DFT-r2SCAN predicts that InGa$_2$P$_3$(11$\bar{2}$0) in P3m1 (7.9 Å thick film) (remark: doubtful: it includes the strain energy of another functional's geometry) has a surface energy of 0.8 J/m².

PBEsol+D3(BJ) predicts that Cd$_3$F$_2$Cl$_4$ in I4/mmm has a volume of 26 Å³ per atom.

DFT-PBEsol predicts that fluorite-type CoSi2 in Fm-3m has a volume of 12 Å³ per atom. When CoSi2 (Fm-3m) is measured, the volume is 12.87 Å³/atom (diffraction).

DFT (LDA) predicts that the (100) surface of Cu2Zn in C2/m (11.8 Å film) has a density of states within about 0.2 eV of the Fermi level of 0.307 states/eV per atom.

SevenNet-l3i5 (machine-learned potential) gives ordered Si$_{0.5}$Ge$_{0.25}$Sn$_{0.25}$ in R3m a volume of 25 Å³ per atom.

DFT-r2SCAN predicts that a thin film exposing the (11$\bar{2}$0) face of germanium monotelluride (with a thickness of about 13 Å) has an electron affinity of 4.1 eV.

PBE+D3(BJ) gives neutral V$_{Pt}$ (site 3 of 3) in TaPt$_3$SSe$_7$ in P3m1 (36-atom supercell, referenced to the pure elements) a formation energy of 3.0 eV.

DFT-PBE predicts that the (010) facet of mohite (dicopper tin trisulfide) (5.6 Å thick film) (remark: doubtful: it includes the strain energy of another functional's geometry) has a surface energy of 0.4 J/m².

revPBE predicts that a thin film exposing the (001) face of iron monoboride (ca. 8 Å thick, outermost iron exchanged for nickel) has a work function of 4.9 eV.

BLYP predicts that RuCuAl$_2$(110) in P4/mmm (6.4 Å thick film) has a density of states within about 0.2 eV of the Fermi level of 0.395 states/eV per atom.

DFT-r2SCAN predicts that Ag$_2$Mg$_4$Ga$_2$Se$_3$S$_5$ in P1 has a volume of 23 Å³ per atom.

PET-OMat-S+D3(BJ) (machine-learned potential) gives neutral V$_{W}$ (next to 6 Se) in WSSe in P$\bar{6}$m2 (24-atom supercell, referenced to the pure elements) a formation energy of 4.4 eV.

DFT-r2SCAN gives B1 calcia(110) (3.4 Å thick film) an ionization energy of 4.0 eV.

CHGNet 0.3.0 (machine-learned potential) predicts that AgCoAlO$_3$ in Imm2 (remark: not the ground state) has a bulk modulus of 106 GPa.

DFT-PBEsol gives D022-TiGa$_3$(100) (5.7 Å thick film) a density of states within about 0.2 eV of the Fermi level of 0.808 states/eV per atom.

DFT-PBE gives IrCu2 in P-3m1 (under -1.5% of biaxial strain in the (0001) plane ({111} on the underlying cubic axes)) a density of states within about 0.4 eV of the Fermi level of 0.667 states/eV per atom.